Simulation summary

We ran SevenNet-0 (machine-learned potential) on a (001) slab of fcc palladium (5.9 Å thick film) and found that its surface energy per unit area is 1.41 J/m^2. In experiments on Pd (fcc, Fm-3m), the mean surface energy is 2.1 J/m². When a Sb(Sn) center in cadmium metastannate [R32] (1 in every 6 substituted) is calculated with r2SCAN (remark: doubtful: it includes the strain energy of another functional's geometry), the substitution energy E_sub is 1.16 eV. We ran vdW-DF-cx on a Si(Ga) center in CuGaI4 [C2/m] (x_Si = 16.7%) and found that its calculated HOMO-LUMO gap is 0.000 eV. We ran rev-vdW-DF2 on a 2D sheet of α-tin monoselenide [Pnma] (3 monolayers) and found that its VBM depth below vacuum is 4.56 eV. Experiment gives SnSe (orthorhombic (GeS-type, Pnma)) an ionisation energy of 4.92 eV ((100) face, XPS secondary cut-off). We ran MACE-MPA-0 (machine-learned potential) on AlInCO [P3m1] and found that its atomic volume is 14.8 Å^3/atom. We ran rVV10 on a (0001) slab of C40 tantalum digermanide (6.7 Å thick film) (remark: doubtful: it includes the strain energy of another functional's geometry) and found that its surface energy per unit area is 1.73 J/m^2. We ran HSE06 on an As(Te) center (site 5 of 6) in ordered Mg0.5Zn0.5Te [P3m1] (x_As = 16.7%) (remark: doubtful) and found that its M_tot per cell is 0.000 μB and its maximum spin magnetic moment on a single atom is 0.000 μB. We ran PBE on a neutral V(Sb) center in TlSbPBr [R3m] (periodic cell with 28 atoms) and found that its electronic DOS in a window of about ±0.4 eV centered on the Fermi energy is 0.240 states/eV per atom. When a neutral Ta vacancy in TaTi3Si4 [Pmmm] (32-atom cell) is calculated with PBEsol, the electronic DOS in a window of about ±0.4 eV centered on the Fermi energy is 0.611 states/eV per atom. When a (111) slab of L12 AlFe3 (4.2 Å thick film) is calculated with PBEsol, the surface energy per unit area is 2.33 J/m^2. We ran TPSS on a neutral C-on-Al antisite in V2AlC MAX phase [P63/mmc] (32-atom cell) and found that its electronic DOS in a window of about ±0.4 eV centered on the Fermi energy is 0.592 states/eV per atom. When ordered W0.5Mo0.5S2 [Pm] is calculated with PBE+D3(BJ), the ΔHf is -0.99 eV/atom. We ran PBEsol on ordered Ta0.75Nb0.25N [C2] and found that its B0 is 357 GPa. We ran LDA on zinc-blende GaSb [F-43m] and found that its calculated bandgap is 0.15 eV. Experiment gives it a band gap of 0.73 eV (zinc blende, 300 K, direct). We ran HSE06@PBE on a (111) slab of thallium hexachlorostannate [Fm-3m] (11.9 Å thick film) and found that its electron affinity χ is 4.45 eV. We ran PBE on Mg substituting for Cu in delafossite YCuO2 [R-3m] (1 in 7) and found that its M_tot per cell is 0.983 μB and its maximum spin magnetic moment on a single atom is 0.061 μB.